Calculated properties

According to PBEsol, MnFeCo6 (space group P4/mmm) (remark: doubtful) has a net moment of 1.47 μB/atom.
As measured, unstrained Si (Fd-3m) has a volume of 20.02 Å³/atom (298 K, diffraction). According to GFN1-xTB (tight binding), 4H-Si ((11-20) biaxial strain, ε = +3%) has a volume of 23.0 Å³/atom.
At the PBE level, the Co-Pt-Ni compound CoPtNi (space group Imm2) ((001) biaxial strain, ε = -1%) shows a density of states within about 0.2 eV of the Fermi level of 0.948 states/eV per atom, a mean Fermi velocity of 3.258 10⁵ m/s, a spin polarisation near the Fermi level of -62.23 %, a largest spin moment on one atom of 1.951 μB, an energy relative to the unstrained cell of 3.283 meV/atom and a mean in-plane stress, positive in tension of -3.783 GPa.
According to optB88-vdW, Ba2TiVS6 (space group P-3m1) (+1.5% biaxial strain in the (0001) plane) (remark: doubtful) has a density of states within about 0.2 eV of the Fermi level of 0.292 states/eV per atom.
According to r2SCAN, LiAlO2 (space group P41212) (+0.8% biaxial strain in the (001) plane) has a mean electron mass of 0.48 m_e.
As measured, NaCl (Fm-3m) has a volume of 22.43 Å³/atom (diffraction). At the LDA level, NaCl (sodium chloride) shows a volume of 20.6 Å³/atom.
At the MS2 level, ZrW2N3 (zirconium tungsten nitride) (space group Immm) shows a density of states within about 0.2 eV of the Fermi level of 0.456 states/eV per atom.
According to HSE06@PBE, a sheet of BiSbSeTe2 (+3.2% uniaxial strain in its plane, at right angles to a shortest lattice vector, other dimensions held) has a calculated smallest direct gap of 1.282 eV.
Experiment gives Zr (P6/mmm) a bulk modulus of 90 GPa (synchrotron X-ray diffraction). At the CHGNet 0.3.0 (machine-learned potential) level, ω-Zr shows a bulk modulus of 96 GPa.
According to PBEsol, Al2InBP4 (space group P3m1) (+1.5% [0001] uniaxial strain) has a lowest optical phonon at the zone centre (negative if imaginary) of 51.81 cm⁻¹.
According to PET-OMat-S (machine-learned potential), the Ca-Mg-Y compound CaMg4Y (space group P-6m2) ((0001) biaxial strain, ε = -0.8%) has a volume of 26.7 Å³/atom.
According to MACE-MPA-0 (machine-learned potential), ordered NiGe0.5Si0.5 (space group P21/m) ((001) biaxial strain, ε = +1.2%) has an energy relative to the unstrained cell of 2.363 meV/atom and a mean in-plane stress, positive in tension of 2.407 GPa.
At the SevenNet-0 (machine-learned potential) level, WVS4 (tungsten vanadium sulfide) (space group P-6m2) (remark: doubtful: it includes the strain energy of another functional's geometry) shows an energy of formation of -0.84 eV/atom.
According to r2SCAN, the Au-Ag-Sn compound AuAg3Sn4 (space group Pmma) has a density of states within about 0.4 eV of the Fermi level of 0.345 states/eV per atom.
At the r2SCAN+rVV10 level, ThFe2 (space group Fd-3m) (at 6 GPa) shows a net moment of 1.18 μB/atom.
At the PBEsol+SOC level, NiPd (space group Pm-3m) (at 1.5 GPa) shows a net moment of 0.45 μB/atom.
At the PBEsol level, α-GeTe (space group R3m) shows a lowest optical phonon at the zone centre (negative if imaginary) of 77.93 cm⁻¹.
At the PBEsol level, SnCdZn2O4 (space group Pm) shows a mean electron mass of 0.65 m_e.
At the PBE level, Ba2ZrTiO6 (barium zirconium titanium oxide) (space group Fm-3m) (-0.5% [111] uniaxial strain) (remark: doubtful: the result may have an error that comes from the set-up or the analysis) shows a mean electron mass of 0.65 m_e.
According to LDA, VSnTe4 (vanadium tin telluride) (space group P3m1) has a density of states within about 0.2 eV of the Fermi level of 0.789 states/eV per atom, a spin polarisation near the Fermi level of 51.82 % and a largest spin moment on one atom of 1.468 μB.
According to MACE-MPA-0 (machine-learned potential), TaMoC2 (tantalum molybdenum carbide) (space group P4/mmm) (remark: without LO-TO splitting) has a top optical phonon of 425 cm-1.
At the r2SCAN level, MgFeZn8O10 (magnesium iron zinc oxide) (space group P1) shows a net moment of 0.21 μB/atom.
In the lab, unstrained MnTe (hexagonal, P63/mmc) shows a density of 6 g/cm³ (298 K). According to PBEsol, MnTe (manganese telluride) (space group Cmcm) (-3% [010] uniaxial strain) has a lattice constant a of 3.936 Å, a lattice constant b of 7.166 Å, a lattice constant c of 5.875 Å, a density of 7.317 g/cm³, a mean distance to the nearest neighbour of 2.738 Å and a shortest distance from Mn to its first shell of neighbours of 2.738 Å.
According to LDA, MnCdO2 (manganese cadmium oxide) (space group P4/mmm) (remark: not the ground state) has a density of states within about 0.2 eV of the Fermi level of 0.153 states/eV per atom, a mean Fermi velocity of 3.152 10⁵ m/s, a spin polarisation near the Fermi level of 64.67 % and a largest spin moment on one atom of 4.431 μB.
Measurements on unstrained BN (cubic, F-43m) find a static permittivity of 7.1 (300 K, IR reflectivity). According to PBE+D4, BN (space group F-43m) (+1% biaxial strain in the (001) plane) has a static permittivity of 7.0.
In experiments on InN (P63mc), the band gap is 0.72 eV. According to B3LYP, InN (indium nitride) has a calculated smallest direct gap of 1.101 eV.
Experimentally, NbKO3 (P4mm) has a volume of 12.98 Å³/atom (diffraction). At the MACE-MPA-0 (machine-learned potential) level, rhombohedral perovskite NbKO3 (relaxed from R3m) shows a volume of 13.7 Å³/atom.
At the PBE level, NbTiSi2 (niobium titanium silicide) (space group Cmmm) shows a lattice constant a of 3.578 Å, a lattice constant b of 4.539 Å, a lattice constant c of 7.545 Å, a density of 5.338 g/cm³ and a mean distance to the nearest neighbour of 2.582 Å.
According to PBE, NaLi2F3 (space group I4/mmm) has a volume of 10.2 Å³/atom.
According to r2SCAN, ordered Ti0.25Zr0.75O2 (space group Pmmm) has a volume of 10.6 Å³/atom.
At the PW91 level, Pb2ZrTiO6 (lead zirconium titanium oxide) (space group Pmm2) (remark: doubtful) shows a mean electron mass of 1.14 m_e.
When unstrained SrNa2GeS4 (R3c) is measured, the volume is 23.15 Å³/atom (296 K, diffraction). At the MACE-MPA-0 (machine-learned potential) level, SrNa2GeS4 (space group I-42m) (-3% [001] uniaxial strain) shows a volume of 24.0 Å³/atom.